First-principles data

| Crystal | Symmetry | System | experimental value | Functional | Remark | Result |
|---|---|---|---|---|---|---|
| RbCsSe | No. 129 | - | - | CAM-B3LYP | - | theoretical min. direct gap 5.056 eV |
| Cd2Zn3Al | R-3m | on the lattice of Mg2Zn3Al | - | r²SCAN | - | (ρλ)_c 8.179 10⁻¹⁶ Ω m² |
| CuAu-ordered CuInS2 | P-4m2 | - | CuInS2 (I-42d): volume 21.22 Å³/atom (diffraction) | PBEsol | - | mean atomic volume 21 Å³ per atom |
| HfZr2Ti3N6 | No. 12 | - | - | PET-OMat-S (machine-learned potential) | - | B_0 249 GPa |
| Co2HfSi2 | I4/mmm | +1% biaxial strain in the (110) plane | - | HISS | - | mean atomic volume 13 Å³ per atom |
| V2Ni | No. 69 | - | - | LDA | - | lowest zone-center optical phonon frequency (negative if imaginary) 138.0 1/cm |
| M-YTaO4 | - | +3% uniaxial deformation along [100] | unstrained YTaO4 (C2/c): band gap 5.0 eV (transmittance) | r²SCAN | - | theoretical min. direct gap 4.895 eV |
| Mg3BeN2O | P4/mmm | - | - | GW (G₀W₀@HSE06) | - | theoretical min. direct gap 3.425 eV |
| FeIn | No. 65 | - | - | PBEsol | - | density of states within about 0.4 eV of the Fermi energy 0.749 states/eV per atom; degree of spin polarisation around E_F -42.26 %; largest local magnetic moment (spin contribution) 2.082 Bohr magnetons |
| Al3AsSb2 | Imm2 | at 6 GPa | - | PBEsol | without LO-TO splitting | maximum zone-center phonon frequency (no LO-TO splitting) 384 1/cm |
| Rb2Li2ThO4 | C2/m | +0.75% biaxial strain in the (010) plane | - | r²SCAN | - | a-axis lattice constant 12.88 angstrom; lattice constant b 3.616 angstrom; lattice parameter c 6.787 angstrom; D_calc 5.429 g cm⁻³; average distance from each atom to its closest neighbor 2.228 angstrom; shortest O–X distance (X in the first shell) 1.945 angstrom |
| NiCu | No. 38 | - | - | HSE06 | - | net spin moment 0.4 μ_B/atom |
| NaLuPoTe | No. 160 | (1+1) SL | - | LDA+SOC | - | theoretical energy gap 0.3 eV |
| MoSTe | No. 8 | +1.5% uniaxial deformation along [010] | - | rVV10 | - | mean atomic volume 23 Å³ per atom |
| Ru5Cu3 | P-6m2 | on the lattice of Ru5Pt3 | - | PBEsol | - | density of states within about 0.2 eV of the Fermi energy 0.783 states/eV per atom |
| ScZrSi2P2 | No. 99 | in the unit cell of ScZrSi2As2 | - | r²SCAN | - | lowest zone-center optical phonon frequency (negative if imaginary) 84.01 1/cm |